Crystal  Space group  Case  Theory  Remark  Result  measured
CaLaRh4In2 (11-20)  P-6m2  film 9.1 angstroms in thickness  DFT-PBEsol  -  surface energy 1.19 J/m²  -
Ag4CdGe2S7  Cc  Cl replacing S (site 6 of 7), site fraction 1/14  DFT (LDA)  doubtful: it includes the strain energy of another functional's geometry  substitution energy 0.26 eV  -
SrIr2CuGa4  R-3m  -  DFT-PBEsol  -  formation energy -0.38 eV per atom  -
K2PuCl6  C2/m  -  DFT-PBEsol  -  shortest distance between two atoms 2.567 Å  -
rhombohedral bismuth(III) iodide  R-3  -  PET-OMAD-S+D3(BJ) (machine-learned potential)  -  volume 37.7 Å³ per atom  volume 42.23 Å³/atom (diffraction)
V2CGe  R3m  -  SevenNet-l3i5 (machine-learned potential)  -  shear modulus (Hill average) 47.67 GPa; Young's modulus (Hill average) 129.8 GPa; elastic constant C11 228.7 GPa; elastic constant C12 118.4 GPa; elastic constant C13 118.8 GPa; elastic constant C33 232.8 GPa  -
ZrTi4Ir (100)  C2/m  film 16.1 angstroms in thickness  DFT-PBEsol  -  surface energy 2.44 J/m²  -
CaLaCo4P4  P4/mmm  neutral B interstitial, 40-atom supercell, referenced to the pure elements  MACE-MPA-0 (machine-learned potential)  -  formation energy 1.05 eV  -
ordered Cd0.5Zn0.5S (100)  P-4m2  film 5.9 angstroms in thickness  DFT-HSE06  -  mean distance to the nearest neighbour 2.380 Å; distance between the film's outermost nuclei 4.357 Å; shortest distance between two atoms 2.292 Å  -
HfIrRhSn  I-4m2  -  DFT-HSE06  -  shear modulus (Hill average) 95.33 GPa; Young's modulus (Hill average) 249.3 GPa; elastic constant C11 297.8 GPa; elastic constant C12 179.2 GPa; elastic constant C13 156.9 GPa; elastic constant C33 367.6 GPa  -
Pd3Au3Cu2 (100)  Immm  film 9.8 angstroms in thickness  HSE12  -  density of states within about 0.2 eV of the Fermi level 0.194 states/eV per atom  -
D019 MoCo3  P63/mmc  Cd replacing Mo, site fraction 1/6  DFT-r2SCAN  -  lattice constant a 5.075 Å; lattice constant c 4.168 Å; mean distance from the doped site to its 12 nearest neighbours 2.597 Å; change in volume per atom 2.462 %  -
ZrAuGe2  C2/m  Cd replacing Au, site fraction 1/8  DFT-r2SCAN  -  lattice constant a 5.516 Å; lattice constant b 5.517 Å; lattice constant c 9.961 Å; mean distance from the doped site to its 8 nearest neighbours 2.787 Å; change in volume per atom 0.505 %  -
ScAgSnS4  Imma  -  DFT-r2SCAN  -  calculated band gap 0.37 eV  -
RhPt4Cu7  P-3m1  Ag replacing Pt (site 1 of 2), 25% Ag-doped  DFT (LDA)  -  density of states within about 0.4 eV of the Fermi level 0.524 states/eV per atom  -
TiTaC  P3m1  neutral Ti-on-Ta antisite, 27-atom cell, from the pure elements  DFT-r2SCAN  -  formation energy -0.05 eV  -
ordered Cd0.75Hg0.25Te (11-20)  P3m1  film 11.5 angstroms in thickness  HISS  -  calculated band gap 2.13 eV  Cd0.75Hg0.25Te (alloy, F-43m): optical gap 1.15 eV (film, electrodeposited as x = 0.72, annealed at 300 C with Hg loss, optical absorption)
zincblende cadmium(II) selenide  F-43m  -  HSE06@PBE  -  calculated band gap 1.34 eV  band gap 1.7 eV (zincblende, 300 K)
L10 NiPt  P4/mmm  Cr substituting for Pt, 1 in 16  DFT-PBEsol  doubtful  lattice constant a 2.672 Å; lattice constant c 3.560 Å; mean distance from the doped site to its 12 nearest neighbours 2.575 Å; change in volume per atom -1.009 %  -
Ti2Ta3Ge3  P63/mcm  neutral Ti vacancy, 32-atom supercell  mBEEF  -  density of states within about 0.4 eV of the Fermi level 0.746 states/eV per atom  -
BaPdAlSi2  I-4m2  -  DFT-r2SCAN  -  lattice constant a 4.333 Å; lattice constant c 10.72 Å; density 5.394 g/cm³; mean distance to the nearest neighbour 2.719 Å; shortest distance between two atoms 2.566 Å  -
La2AsSb  P63/mmc  (11-20) surface, 8.8 Å film  DFT-HSE06  doubtful: it includes the strain energy of another functional's geometry  surface energy 0.90 J/m²  -
B5SbAs4 (11-20)  R3m  film 3.4 angstroms in thickness  vdW-DF-C09  -  electron affinity 4.11 eV  -
AgCu4Sn  F-43m  neutral antisite Ag on the Cu sublattice, 24-atom supercell  DFT-r2SCAN  -  density of states within about 0.4 eV of the Fermi level 0.354 states/eV per atom  -
MgAl2Se2S2  C2  -  DFT-PBEsol  -  mean electron effective mass 0.22 electron masses  -
CaPtSi (010)  Pnma  film 8.7 angstroms in thickness  r2SCAN-L  -  density of states within about 0.2 eV of the Fermi level 0.464 states/eV per atom  -
PbCaZnS3  Cmcm  -  DFT-PBEsol  -  formation energy -1.11 eV per atom  -
ordered RbLiSe0.5Te0.5  P4mm  -  DFT-PBEsol  -  shear modulus (Hill average) 12.75 GPa; Young's modulus (Hill average) 31.99 GPa; elastic constant C11 42.44 GPa; elastic constant C12 9.43 GPa; elastic constant C13 14.73 GPa; elastic constant C33 33.13 GPa  -
Ta3Pd  Cmmm  -  EAM (force field)  doubtful: it relaxed to a cell whose proportions differ from the given one's by over 8%; without LO-TO splitting  highest zone-center phonon frequency 171 cm⁻¹  -
Ca3Mg2Ga  Cmmm  -  DFT-PBEsol  -  bulk modulus 30 GPa  -
K2MnCl4Br2 (101)  I4/mmm  film 11.3 angstroms in thickness  DFT-PBEsol  -  surface energy 0.07 J/m²  -
Cu2Al  -  (001) film, about 11 Å thick, with Ag for the outermost Al  DFT-r2SCAN  -  work function 4.27 eV  -